Simulation summary

When Mg₁₅Zn₈SnSe₁₆S₈ (space group P1) is calculated with r2SCANh, the formation energy is -1.28 eV per atom.

We ran r2SCAN+U+rVV10 on a (110)-oriented BaSrNiWO₆ surface (space group F4̄3m) (remark: about 1.0 eV less on a face of like energy) and found that its semilocal electron affinity is 2.87 eV and its semilocal ionisation energy is 6.49 eV.

We ran G0W0 from r2SCAN on perovskite KZnF₃ (start: r²SCAN) and found that its least direct gap by G0W0 from r2SCAN is 10.02 eV and its excess of the least direct gap over the band gap by G0W0 from r2SCAN is 1.76 eV.

When a (101̄1)-oriented Pd₃AuGa₄ surface (space group R3) is calculated with RPA, on RPBE's structures, the adsorption energy of CO in the RPA is -0.64 eV.

We ran the study of a defect (r2SCAN, against HSE06's band edges) on interstitial Co in SnWO4 (space group Pnna) and found that its defect's formation energy in mid-gap, under the growth that favours it is 0.61 eV and its interstitial's formation energy in mid-gap, from its element is 0.61 eV.

We ran r2SCAN+U on Cs₂CaV₂O₇ (space group P2₁/c) and found that its formation energy is -2.66 eV per atom.

When La₄Mg₃O₉ (space group Cc) is calculated with r2SCAN meta-GGA, the magnetic moment is 0.00 μB per atom.

When NaPb₇Sn₈Te₁₆ (space group Cm) (without spin polarization) is calculated with HSEsol, the density is 7.24 g/cm³.

When calcite-type NiCO₃ is calculated with r2SCAN meta-GGA, the largest atomic moment is 1.67 μB, the magnetisation is 0.00 T and the lead of parallel spins over the best other order is -9 meV per magnetic atom. Measurements on it find an ordered moment of 1.9 μB (for Ni, at 4.5 K, by neutron diffraction, on a powder).

When a (210)-oriented In₂SbSe surface (space group P4/mmm) is calculated with r2SCAN+rVV10, the work function is 4.43 eV.

We ran G0W0 with spin-orbit coupling on SbAsSe₃ (space group Pnma) and found that its theoretical band gap is 0.97 eV.

When HfZr4N6 (space group C2/m) is calculated with r2SCAN meta-GGA, the magnetic moment is 0.00 μB per atom.

We ran r2SCAN meta-GGA on a (101)-oriented NaAu₂Al₂ surface (space group P4/nmm) and found that its work function is 3.45 eV.

We ran the study of adsorption in HSE06+D4 (starting from r2SCAN's structures) on the (001) surface of Zr4AlGe7 (space group I-4m2) and found that its adsorption energy of H by HSE06+D4 is 0.25 eV, its adsorption energy of OH by HSE06+D4 is -0.39 eV and its adsorption energy of H less that of OH by HSE06+D4 is 0.63 eV.

When LiGaPo₂ (space group I4̄2d) is calculated with G0W0 with spin-orbit coupling, the theoretical band gap is 0.88 eV.

We ran r2SCAN+rVV10 on Mg₃Pd₄Si (space group I4/mmm) and found that its volume is 14.9 Å³ per atom.